Calculated properties

Within r2SCAN+rVV10, monoclinic tin hafnium telluride Sn2HfTe6 (space group C2/m) is found to have a frequency of the lowest Γ-point optical mode (negative values denote imaginary frequencies) of 19.04 cm-1. trigonal strontium iron oxide SrFe2O6 (space group P-31m) was studied in HSE (remark: not the ground state; doubtful), where its directionally averaged hole effective mass (harmonic mean) equals 1.446 mₑ. Within HSE, monoclinic AlCdGeN3 (space group P2_1) is found to have a cell volume per atom of 12.1 Å3/atom. Within LMBJ, cubic LiTaIrAl intermetallic (space group F-43m) is found to have an average electron effective mass of 0.32 mₑ. PdAg (space group Pmmn) was studied in mBEEF, where its DOS near EF (about ±0.2 eV) equals 0.541 states/eV per atom and its mean carrier speed at the Fermi energy equals 4.542 10⁵ m/s. tetragonal MgPt intermetallic (space group P4/mmm) was studied in GGA-PBEsol, where its frequency of the lowest Γ-point optical mode (negative values denote imaginary frequencies) equals 240.7 cm-1. Within LDA, tetragonal S2TeZn3 (space group I-4m2) (biaxial ε∥ = +3.6%, (001) plane) is found to have a theoretical band-gap energy of 1.28 eV. Experimentally, Ni3In (P63/mmc) has a band gap of 0 eV (a metal, no gap). tetragonal Ni3In intermetallic (space group I4/mmm) was studied in LDA, where its theoretical band-gap energy equals 0.00 eV.